β-Mo2N: theory against experiment

Density. Measurements give 9.3 g/cm³ (β, tetragonal). Calculations give 9.803 g/cm³ with LDA, 9.41 g/cm³ with PBE, 9.59 g/cm³ with r2SCAN+rVV10, 9.53 g/cm³ with r2SCAN and 9.671 g/cm³ with PBEsol.

Formation energy. In the lab it is -69.61 kJ/mol, or -0.2405 eV/atom (formation enthalpy, powder, 298 K, combustion calorimetry). Calculations give -0.328 eV/atom with PET-MAD-S 1.6 (machine-learned potential), -0.245 eV/atom with LAK, -0.177 eV/atom with B3LYP, -0.266 eV/atom with RPA@r2SCAN, -0.356 eV/atom with r2SCAN+D3, -0.316 eV/atom with revTPSS, -0.552 eV/atom with LDA, -0.185 eV/atom with BLYP, -0.39 eV/atom with rev-vdW-DF2, -0.267 eV/atom with PBE, -0.409 eV/atom with PBEsol, -0.231 eV/atom with PBE0, -0.404 eV/atom with optB86b-vdW and -0.277 eV/atom with PET-OMat-S (machine-learned potential).

Lattice constant c. Experiment gives 8 Å (diffraction) and 8.01 Å (tetragonal). Calculations give 7.856 Å with revPBE+D3, 7.912 Å with LDA, 8.061 Å with revPBE, 7.807 Å with HSE06+D3, 7.903 Å with r2SCANh, 7.88 Å with SCAN, 7.916 Å with r2SCAN, 8.016 Å with PBE, 7.929 Å with MS2, 7.9 Å with r2SCAN+D4, 7.953 Å with HSE06, 7.889 Å with PBE0, 7.973 Å with optB86b-vdW and 7.957 Å with PBEsol.